DFT results

PBE+D3(BJ) gives ordered ReSSe0.5Te0.5 [No. 156] a mean atomic volume of 19.3 A^3/atom.
rev-vdW-DF2 predicts that As4SeO [Pc] has an electronic DOS in a window of about ±0.4 eV centered on the Fermi energy of 0.340 states/eV per atom.
PBE+D3(BJ) gives ordered MoVS2.5Se1.5 [No. 156] (-1.6% uniaxial strain along [1-100]) a length of lattice vector a of 3.159 angstrom, a cell length c of 24.30 angstrom, a D_calc of 5.410 g/cm3, a mean nearest-neighbor separation of 2.389 angstrom, a d_min(Mo–first shell) of 2.386 angstrom and a longest Mo bond length in the first coordination shell of 2.523 angstrom.
PET-MAD-S 1.6 (machine-learned potential) gives ordered NbAs0.25P0.75 [No. 9] (Cc order with 50% unlike pairs) a Voigt–Reuss–Hill shear modulus of 96.14 GPa, an aggregate Young's modulus Y (VRH) of 241.9 GPa, a highest Γ-point phonon frequency of the simulation cell of 377.9 1/cm and a relative energy vs. C2 ordering of -0.690 meV per atom.
GLLB-SC gives delafossite CuAlO2 [R-3m] a calculated E_g^dir of 4.316 eV.
PET-OMat-S (machine-learned potential) predicts that PtCo5Si3 [No. 38] has a mean atomic volume of 12.0 A^3/atom.
Experimentally, WO2 (P21/c) has a volume of 11.09 Å³/atom (diffraction). r2SCAN gives rutile WO2 [P42/mnm] a mean atomic volume of 11.1 A^3/atom.
PBE gives Zn5Se4Te [I-4m2] a mean atomic volume of 24.7 A^3/atom.
LDA gives NaMgSb [No. 129] a calculated energy gap of 1.00 eV.
PBE+D3(BJ) gives a 2D sheet of WMo2SnTe8 (+2.25% uniaxial strain in its plane, at right angles to a shortest lattice vector) a length of lattice vector a of 3.476 angstrom, a lattice parameter b of 6.407 angstrom, a mean nearest-neighbor separation of 2.775 angstrom, an out-of-plane distance between the outermost atoms of 11.18 angstrom, a d_min(Sn–first shell) of 2.912 angstrom and a longest Sn bond length in the first coordination shell of 3.476 angstrom.
PET-OMat-S (machine-learned potential) predicts that MoCo9 [P-6m2] has a C44 of 80.70 GPa, a Poisson's ratio (Hill) of 0.311, a longitudinal sound velocity v_l (polycrystalline) of 5.684 km/s, a transverse wave speed c_T in a polycrystalline solid of 2.975 km/s and a θ_D from elastic constants of 440.5 K.
PBE gives La2TiBiO6 [P4/mmm] an E_form of -2.31 eV/atom.